{"compound": "strontium magnesium molybdenum oxide", "space_group": "I4/m, no. 87", "system": "+1.2% uniaxial strain parallel to [100]", "lab value": "unstrained Sr2MgMoO6 (I4/m): band gap 2.7 eV (powder, diffuse reflectance)", "method": "HSEsol", "calculated smallest direct gap [eV]": 3.533}
{"compound": "copper diphosphide", "space_group": "P21/c, no. 14", "system": "applied [010]–[001] shear of +2.25%", "method": "LDA", "calculated smallest direct gap [eV]": 0.809}
{"compound": "AgAlSSe", "space_group": "R3m, no. 160", "system": "+1.5% (0001) biaxial strain", "method": "HSEsol", "calculated smallest direct gap [eV]": 0.246}
{"compound": "tetragonal barium metatitanate", "space_group": "P4mm, no. 99", "lab value": "smallest direct gap 3.05 eV (tetragonal, single crystal, 298 K, from k^2 extrapolation, optical absorption edge)", "method": "rSCAN", "calculated smallest direct gap [eV]": 2.713}
{"compound": "Sn2SSe", "system": "sheet", "method": "r2SCAN", "calculated smallest direct gap [eV]": 1.315}
{"compound": "CuPt-ordered Ga2PAs", "space_group": "R3m", "system": "+0.5% uniaxial strain along [11-20]", "lab value": "GaP0.5As0.5 (alloy, F-43m): smallest direct gap 2.04 eV (polycrystal, 1e+17 carriers per cm³, 300 K, electroreflectance)", "method": "HSE06@PBE", "calculated smallest direct gap [eV]": 1.468}
{"compound": "Hf3TiS8", "space_group": "I-42m", "method": "PBEsol", "calculated smallest direct gap [eV]": 0.630}
{"compound": "Pb2HfTiO6", "space_group": "Imm2, no. 44", "method": "PBE", "calculated smallest direct gap [eV]": 2.825}
{"compound": "InSbSe3", "space_group": "R3m, no. 160", "system": "-1.5% (0001) biaxial strain", "lab value": "unstrained InSbSe3 (Pnma): band gap 0.92 eV (optical measurement)", "method": "mBJ", "calculated smallest direct gap [eV]": 0.976}
{"compound": "zirconium(IV) oxide", "space_group": "P42/nmc, no. 137", "lab value": "ZrO2 (tetragonal, P42/nmc): smallest direct gap 5.87 eV (film, nanostructure, 5 nm layers in Al2O3 nanolaminate, Al2O3 absorption subtracted, optical transmission and reflection)", "method": "r2SCAN0", "calculated smallest direct gap [eV]": 6.986}
{"compound": "Ba3ZrTi2O9", "space_group": "Cmm2, no. 35", "system": "+1.6% (100) biaxial strain", "method": "PBE", "calculated smallest direct gap [eV]": 2.346}
{"compound": "Y2CH2", "space_group": "I-4m2, no. 119", "method": "vdW-DF-cx", "calculated smallest direct gap [eV]": 1.296}